First-principles data

Compound & Symmetry & System & expt. & Method & Remark & Result \\
\hline
Al1 B1 P2 & P3m1, trigonal & - & - & PET-OMAD-S (machine-learned potential) & - & mean lattice thermal conductivity at 300 K 58.38 W/(m K); lattice thermal conductivity across the c axis at 300 K 61.33 W/(m K); lattice thermal conductivity along the c axis at 300 K 52.49 W/(m K); mean lattice thermal conductivity at 300 K with a single isotope of each element 59.28 W/(m K) \\
Cd1 F6 Rb2 Zn1 & Fm-3m, cubic & - & - & DFT (r2SCAN) & - & mean lattice thermal conductivity at 300 K 1.946 W/(m K); mean lattice thermal conductivity at 300 K with a single isotope of each element 1.952 W/(m K) \\
YVO4 & I41/amd & +1.5% uniaxial strain along [001] & YVO4 (I41/amd): thermal conductivity 9.5 W/(m K) (single crystal, along c, undoped, approximate literature average); unstrained YVO4 (I41/amd): thermal conductivity 8.9 W/(m K) (in the basal plane, 295 K, quasi-one-dimensional flash method) & PET-OMAD-S (machine-learned potential) & - & mean lattice thermal conductivity at 300 K 6.333 W/(m K); lattice thermal conductivity across the c axis at 300 K 5.302 W/(m K); lattice thermal conductivity along the c axis at 300 K 8.394 W/(m K); mean lattice thermal conductivity at 300 K with a single isotope of each element 6.342 W/(m K) \\
CdHgZnSe3 & Imm2 & - & - & DFT (PBEsol) & doubtful: two programs disagree under PBEsol & mean lattice thermal conductivity at 300 K 1.628 W/(m K); mean lattice thermal conductivity at 300 K with a single isotope of each element 1.642 W/(m K) \\
AlB3N4 & P-4m2 & +3% uniaxial strain along [110] & - & PET-OMat-S (machine-learned potential) & - & mean lattice thermal conductivity at 300 K 171.2 W/(m K); lattice thermal conductivity across the c axis at 300 K 201.6 W/(m K); lattice thermal conductivity along the c axis at 300 K 110.4 W/(m K); mean lattice thermal conductivity at 300 K with a single isotope of each element 190.3 W/(m K) \\
Ge1 Si3 Sn2 & I-4m2, tetragonal & +3% (001) biaxial strain & - & PET-OMat-S (machine-learned potential) & - & mean lattice thermal conductivity at 300 K 40.16 W/(m K); lattice thermal conductivity across the c axis at 300 K 46.03 W/(m K); mean lattice thermal conductivity at 300 K with a single isotope of each element 50.04 W/(m K) \\
Ca5 Mg3 Si4 & P-43m, cubic & - & - & PET-OMAD-S (machine-learned potential) & - & mean lattice thermal conductivity at 300 K 3.046 W/(m K); mean lattice thermal conductivity at 300 K with a single isotope of each element 3.074 W/(m K) \\
MgTe & Fm-3m & - & - & DFT (PBEsol) & - & mean lattice thermal conductivity at 300 K 5.643 W/(m K); mean lattice thermal conductivity at 300 K with a single isotope of each element 5.763 W/(m K) \\
chalcostibite CuSbS2 & - & -1.2% (100) biaxial strain & unstrained CuSbS2 (Pnma): thermal conductivity 1.5 W/(m K) (300 K) & PET-OMat-S+D3(BJ) (machine-learned potential) & - & mean lattice thermal conductivity at 300 K 3.613 W/(m K); mean lattice thermal conductivity at 300 K with a single isotope of each element 3.628 W/(m K) \\
CdCN2 & R-3m & - & - & PET-OMAD-S (machine-learned potential) & - & mean lattice thermal conductivity at 300 K 4.868 W/(m K); lattice thermal conductivity across the c axis at 300 K 4.665 W/(m K); lattice thermal conductivity along the c axis at 300 K 5.274 W/(m K); mean lattice thermal conductivity at 300 K with a single isotope of each element 4.900 W/(m K) \\
Al1 In1 P2 & P3m1, trigonal & +3% (0001) biaxial strain & - & PET-MAD-S 1.6+D3(BJ) (machine-learned potential) & - & mean lattice thermal conductivity at 300 K 34.96 W/(m K); lattice thermal conductivity across the c axis at 300 K 40.17 W/(m K); lattice thermal conductivity along the c axis at 300 K 24.53 W/(m K); mean lattice thermal conductivity at 300 K with a single isotope of each element 35.07 W/(m K) \\
Mg2 Se1 Te1 & I-42d, tetragonal & at 3 GPa & - & PET-MAD-S 1.6 (machine-learned potential) & - & mean lattice thermal conductivity at 300 K 8.745 W/(m K); lattice thermal conductivity across the c axis at 300 K 8.877 W/(m K); lattice thermal conductivity along the c axis at 300 K 8.480 W/(m K); mean lattice thermal conductivity at 300 K with a single isotope of each element 9.122 W/(m K) \\
zinc-blende HgTe & - & +2.4% (001) biaxial strain & HgTe (F-43m): thermal conductivity 2 W/(m K) (298 K, undoped); unstrained HgTe (F-43m): thermal conductivity 0.02 W/(cm K); unstrained HgTe (sphalerite, F-43m): thermal conductivity 2 W/(m K) (300 K) & DFT (PBEsol) & doubtful: two programs disagree under PBEsol & mean lattice thermal conductivity at 300 K 2.494 W/(m K); lattice thermal conductivity across the c axis at 300 K 2.552 W/(m K); lattice thermal conductivity along the c axis at 300 K 2.379 W/(m K); mean lattice thermal conductivity at 300 K with a single isotope of each element 2.506 W/(m K) \\
Ag1 As2 La1 Zn1 & P3m1, trigonal & - & - & PET-MAD-S 1.6 (machine-learned potential) & - & mean lattice thermal conductivity at 300 K 1.530 W/(m K); lattice thermal conductivity across the c axis at 300 K 1.809 W/(m K); lattice thermal conductivity along the c axis at 300 K 0.973 W/(m K); mean lattice thermal conductivity at 300 K with a single isotope of each element 1.532 W/(m K) \\
Mg4SiGeO8 & P3m1 & - & - & DFT (r2SCAN) & - & mean lattice thermal conductivity at 300 K 6.495 W/(m K); lattice thermal conductivity across the c axis at 300 K 4.856 W/(m K); lattice thermal conductivity along the c axis at 300 K 9.771 W/(m K); mean lattice thermal conductivity at 300 K with a single isotope of each element 6.611 W/(m K) \\
CdO & R3m & - & - & PET-OMAD-S (machine-learned potential) & - & mean lattice thermal conductivity at 300 K 8.817 W/(m K); lattice thermal conductivity across the c axis at 300 K 9.141 W/(m K); lattice thermal conductivity along the c axis at 300 K 8.168 W/(m K); mean lattice thermal conductivity at 300 K with a single isotope of each element 9.083 W/(m K) \\